Simulation summary

Q: What does PET-MAD-S 1.6 (machine-learned potential) give for In2TlHg3Y3Mg3 (Imm2, orthorhombic)?
A: The volume is 24 Å³ per atom.

Q: What does LDA give for a S substitutional in 3R graphite (C) (sublattice concentration 1/50) (remark: doubtful: it includes the strain energy of another functional's geometry)?
A: The substitution energy is 3.6 eV.

Q: What does PBEsol+DMFT give for VSe2 (C2/m, monoclinic)?
A: The largest lasting moment of a d shell in the paramagnet is 0.570 μB, the largest instantaneous moment of a d shell is 1.931 μB and the mass enhancement of the quasiparticles is 1.435.

Task: estimate the optB88-vdW result for the neutral Sr vacancy in BiSn3Mg4Sr2 (P-4m2, tetragonal) (supercell of 30 atoms).
Answer: density of states within about 0.4 eV of the Fermi level 0.289 states/eV per atom

Q: What does HSE06 give for Cr on the Al site in AlTa2C MAX phase (P6_3/mmc, hexagonal) (sublattice concentration 1/8)?
A: The substitution energy is 1.5 eV.

Q: What does r²SCAN give for the neutral Mo vacancy in NiMoTi4 (P4/mmm, tetragonal) (24-atom simulation cell, with respect to the elemental phases)?
A: The formation energy is 1.4 eV.

Task: estimate the HISS result for the (10-10) CuScGe surface (P-62m, hexagonal) (16.7 Å thick film) (remark: doubtful: it includes the strain energy of another functional's geometry).
Answer: surface energy 1.8 J/m²

Q: What does DD-PBE0 give for CaTeO4 (Pbcn)?
A: The calculated widest gap near the Fermi level is 5.590 eV and the calculated gap between filled and empty levels is 5.590 eV.

Q: What does r²SCAN give for the (11-20) surface of InB2P2As (P3m1) (7.0 Å film)?
A: The mean distance to the nearest neighbour is 2.045 Å, the distance between the film's outermost nuclei is 6.638 Å and the shortest distance between two atoms is 1.912 Å.

Task: estimate the HSE06 result for a neutral Cr-on-Ga antisite in CrGaAl2 (I4/mmm) (32-atom cell, from the pure elements) (remark: doubtful: it includes the strain energy of another functional's geometry).
Answer: formation energy 0.2 eV

Q: What does LDA give for N on the O site in RuK2O2F4 (C2/m, monoclinic) (sublattice concentration 1/8)?
A: The net spin moment of the cell is 1 μB and the largest spin moment on one atom is 0.496 μB.

Task: estimate the r²SCAN result for the neutral C vacancy (site 3 of 6) in WHf2Si3C6 (P3m1, trigonal) (supercell of 36 atoms).
Answer: mean outward shift of the defect site's first shell of neighbours -0.148 Å and largest shift of a host atom 0.161 Å

Task: estimate the PBEsol result for Al2RhRu2Ta (P4mm, tetragonal).
Answer: volume 14 Å³ per atom

Task: estimate the PBEsol result for neutral interstitial N in La3PSe2 (P-3m1, trigonal) (24-atom simulation cell, with respect to the elemental phases) (remark: doubtful).
Answer: formation energy -0.7 eV

Task: estimate the r²SCAN result for the (001) surface of NbPtAu (Cmcm) (9.2 Å film).
Answer: surface energy 1.9 J/m²

Q: What does PBEsol give for a neutral N vacancy (next to 1 Hf and 5 Ti) in HfTi4NbN6 (Pm) (24-atom cell, from the pure elements)?
A: The formation energy is 2.8 eV.

Measurements on undoped ZnAs2 (monoclinic, P21/c) find a band gap of 1.05 eV (exciton optical spectroscopy).
Q: What does HSE06 give for Al on the Zn site (site 1 of 2) in monoclinic ZnAs2 (sublattice concentration 1/16)?
A: The calculated widest gap near the Fermi level is 0.884 eV and the calculated gap between filled and empty levels is 0.000 eV.

Q: What does r²SCAN give for B20 RuSi?
A: The volume is 13 Å³ per atom.

Task: estimate the r²SCAN result for the (100) surface of HfZrAs2S2 (Imm2) (3.6 Å film).
Answer: ionization energy 3.9 eV

Task: estimate the PET-OMat-S (machine-learned potential) result for the (10-10) GaPdSc surface (P-62m, hexagonal) (6.3 Å thick film).
Answer: surface energy 1.5 J/m²

Task: estimate the r²SCAN result for neutral interstitial H in Cd4BeSSe4 (R3m, rhombohedral) (supercell of 40 atoms).
Answer: largest shift of a host atom 0.805 Å

Task: estimate the PET-OMAD-S (machine-learned potential) result for Al2In3As4Sb (Imm2, orthorhombic).
Answer: volume 27 Å³ per atom

Task: estimate the HSE06 result for Ga5PAs2Sb2 (Cm, monoclinic).
Answer: calculated smallest direct gap 0.888 eV

Q: What does r²SCAN give for the (100) surface of Sc5GeTe4 (I4/m) (4.6 Å film)?
A: The surface energy is 0.8 J/m².

Q: What does r²SCAN+D3(BJ) give for ZrS2 (Cmc2_1, orthorhombic)?
A: The volume is 23 Å³ per atom.

Task: estimate the optB88-vdW result for Ca3Zn9In2Ga (Fmm2) (remark: doubtful: it includes the strain energy of another functional's geometry).
Answer: formation energy -0.3 eV per atom

Task: estimate the LDA result for the (10-11) Bi4AuPd2 surface (R-3m, rhombohedral) (3.9 Å thick film).
Answer: density of states within about 0.2 eV of the Fermi level 0.183 states/eV per atom

Q: What does PBEsol+DMFT give for the (0001) surface of Fe6ZrGe4 (R-3m) (19.7 Å film) (remark: not the ground state)?
A: The largest lasting moment of a d shell in the paramagnet is 1.977 μB, the largest instantaneous moment of a d shell is 2.450 μB and the mass enhancement of the quasiparticles is 4.029.

Task: estimate the PBEsol result for the (010) NiZrB4 surface (Cmmm, orthorhombic) (9.1 Å thick film).
Answer: work function 4.4 eV

Q: What does HISS give for SbGaS2Te (Cc, monoclinic)?
A: The calculated band gap is 1.8 eV.

Task: estimate the r²SCAN result for Sc on the Zr site (next to 8 In, 1 Mg and 3 Zr) in In6Zr5Mg (P-1, triclinic) (sublattice concentration 1/10).
Answer: density of states within about 0.4 eV of the Fermi level 0.550 states/eV per atom

Q: What does HSE06+BSE give for NbTaCd2O7 (Cm, monoclinic)?
A: The median energy of the optical transitions is 7.853 eV.